DFT results

DFT-PBEsol gives Hf substituting for In in In3GaN4 [P-43m] (1 in 12) a length of lattice vector a of 4.863 Å, a ⟨d⟩ from the doped site to its 4 NNs of 2.062 Å and a ΔV/V (per-atom volumes) of 0.390 %.
MACE-MPA-0 (machine-learned potential) gives Au on the Pd site (Au_Pd) in C11b HfPd2 (sublattice concentration 1/18) a substitution energy of -0.01 eV.
DFT-PBE predicts that Sr2TiRuO6 (strontium titanium ruthenium oxide) [No. 123] has a formation enthalpy of -2.50 eV/atom.
DFT-PBE gives Ga on the Sn site (Ga_Sn) in SnGe5 (tin germanide) [No. 156] (sublattice concentration 1/4) a length of lattice vector a of 4.149 Å, a c of 10.22 Å, a ⟨d⟩ from the doped site to its 4 NNs of 2.480 Å and a ΔV/V (per-atom volumes) of -2.083 %.
rev-vdW-DF2 predicts that SnCdSSe [R3m] has a calculated Eg (direct) of 0.720 eV.
DFT-HSE06 predicts that ordered Hf0.25Zr0.75O2 [No. 1] (remark: doubtful: it includes the strain energy of another functional's geometry) has a formation energy referenced to the P21/c phases of HfO2 and ZrO2 of 0.683 meV per atom.
WC predicts that ordered Al0.5In0.5P [No. 115] has an atomic volume of 23.1 A^3/atom.
DFT (LDA) gives Se [No. 152] a length of lattice vector a of 3.944 Å and a c of 5.136 Å. When it is measured, a = 4.35, c = 4.96 Å (hexagonal (gray, γ), 291 K).
DFT-PBE gives the (10-10) surface of wurtzite ZnO [P63mc] (14.2 Å film) an ionization potential (IP) of 5.79 eV. In the lab, the (10-10) surface of ZnO (P63mc) shows an ionisation energy of 7.82 eV ((10-10) face).
rev-vdW-DF2 predicts that Mn2P2As3Cl3 [No. 157] has an electronic DOS in a window of about ±0.2 eV centered on the Fermi energy of 0.170 states/eV per atom, a spin polarization near the Fermi level of -7.05 % and a highest spin magnetic moment among all atomic sites of 3.971 μ_B.
DFT-r2SCAN predicts that monoclinic BaBiO3 [C2/m] has a formation enthalpy of -1.99 eV/atom.
DFT-r2SCAN gives intermetallic FeGa (110) [No. 221] (film thickness 10.2 Å) an electronic DOS in a window of about ±0.2 eV centered on the Fermi energy of 0.614 states/eV per atom, a spin polarization near the Fermi level of -41.00 % and a highest spin magnetic moment among all atomic sites of 2.834 μ_B.
DFT (LDA) predicts that SnSi7C4Ge4 [No. 156] has an electronic DOS in a window of about ±0.4 eV centered on the Fermi energy of 0.127 states/eV per atom.
DFT-PBEsol gives ordered Sn0.5Ge0.5 [No. 194] a length of lattice vector a of 3.863 Å, a c of 7.230 Å, a calculated density of 6.801 g/cm3, an average nearest-neighbour interatomic distance of 2.871 Å and a minimum nearest-neighbour distance of 2.871 Å.
DFT-PBE gives C substituting for N (next to 1 Ge and 2 Si) in Ge3Si3N8 [R3] (6.25% C) a total magnetic moment per cell of 1 μ_B and a highest spin magnetic moment among all atomic sites of 0.718 μ_B.
MACE-MPA-0 (machine-learned potential) predicts that the (110) surface of Fe2CoNi [Pmmm] (8.1 Å film) has an E_surf of 2.10 J m-2.
r2SCAN0 predicts that Ga substituting for Mg (next to 1 Se and 3 Te) in CdMg3SeTe3 [Pmm2] (1 in 12) (remark: doubtful: the step to a band edge, which was taken from another method's bands, may not hold here) has a calculated E_gap (HOMO-LUMO) of 0.874 eV.
DFT-PBE gives the (100) surface of Sc2O3 (scandium oxide) [No. 12] (film thickness 5.6 Å) (remark: doubtful: it includes the strain energy of another functional's geometry) an E_surf of 0.92 J m-2.
PET-OMAD-S+D3(BJ) (machine-learned potential) predicts that Y2Al3In3N8 (yttrium aluminum indium nitride) [No. 166] has an incompressibility of 199 GPa.
PBE+D4 predicts that the (010) surface of CuGaAsCl [Cc] (7.9 Å film) has a CBM depth below vacuum of 3.62 eV.
PET-OMat-S (machine-learned potential) predicts that Sn2Si3CGe4 [Imm2] has an atomic volume of 21.9 A^3/atom.
DFT-HSE06 gives Ga2AlP2Sb [No. 156] a calculated VBM–CBM gap of 0.48 eV.
DFT-r2SCAN gives Nb3Sb (niobium antimonide) [No. 223] an atomic volume of 18.4 A^3/atom. In the lab, Nb3Sb (Pm-3n) shows a volume of 18.24 Å³/atom (diffraction).
r2SCAN+rVV10 gives the (10-10) surface of MoN [P63/mmc] (4.9 Å film) (remark: doubtful: it includes the strain energy of another functional's geometry) an E_surf of 2.40 J m-2.